Measurements on Gd2C (anti-CdCl2-type layered rhombohedral, R-3m) find a saturation moment per atom of 5.2 μB (single crystal, 2 K, vibrating sample magnetometry). At the DFT (PBE) level, Gd₂C in P6₃/mmc shows a maximum magnetic moment on an individual atom of 6.94 μB, a Js of 2.47 T, an abs(P(EF)) of 37 % and a ferromagnetic stabilization energy relative to the lowest competing magnetic order of 4 meV per magnetic atom.

At the r2SCAN+U level, CrTiO4 in Pmn21 shows a calculated density of 4.54 g cm⁻³, an E_hull (compound itself excluded from the hull) of 27 meV per atom and a D(EF) of 0.09 per eV per atom.